Simulation summary

| Compound | Space group | System | Theory | Remark | Theoretical electronic band gap [eV] | experiment |
|---|---|---|---|---|---|---|
| ordered Mg0.25Zn0.75O | Amm2 | uniaxially strained by -2% along [010] | GW (G₀W₀@PBEsol) | - | 2.52 | Mg0.25Zn0.75O (alloy, P63mc): band gap 3.83 eV (film, optical absorption) |
| Mn3B | Cmcm | - | LDA (VWN) | doubtful | 0.00 | - |
| GeC | P3m1 | (0001)-plane biaxial strain: -4.5% | HSE06@PBE | - | 2.40 | - |
| LiBiHfTiO6 | F-43m | at 9 GPa | HSEsol | - | 2.54 | - |
| WMo5C6 | Amm2 | -1% uniaxial strain along [001] | DFT-PBE | - | 0.00 | - |
| ordered In0.5Ga0.25Al0.25N | Cm | under uniaxial strain of +1.5% in the [100] direction, other dimensions fixed | HSE06@PBE | - | 1.48 | - |
| PbBeS2 | I4/mcm | - | DFT-r2SCAN | - | 0.00 | - |
| ordered Hf0.5Zr0.5SiSe4 | Pmm2 | under 7.5 GPa pressure | DFT-r2SCAN | - | 0.00 | - |
| SnHf2O6 | C222 | - | HSE06@PBE | - | 5.39 | - |
| Sn | P63/mmc | - | r²SCAN+D3(BJ) | - | 0.00 | Sn (α, Fd-3m): band gap 0.0 eV (0 K) |
| TiSiO4 | Cmmm | - | DFT-PBEsol | - | 1.08 | - |
| ordered SnGe1.5Si0.5N4 | C2/m | - | DFT-PBE | - | 0.62 | - |
| YScGaN3 | P3m1 | - | GW (G₀W₀@LDA) | - | 1.78 | - |
| GaAlNP | Pmm2 | uniaxially strained by +0.75% along [100] | DFT-PBEsol | - | 0.00 | - |
| TaWN2 | P3m1 | (0001)-plane biaxial strain: +4.5% | DFT (LDA) | - | 0.00 | - |
| SnGeSi4N8 | R3m | - | DFT-PBE | - | 2.11 | - |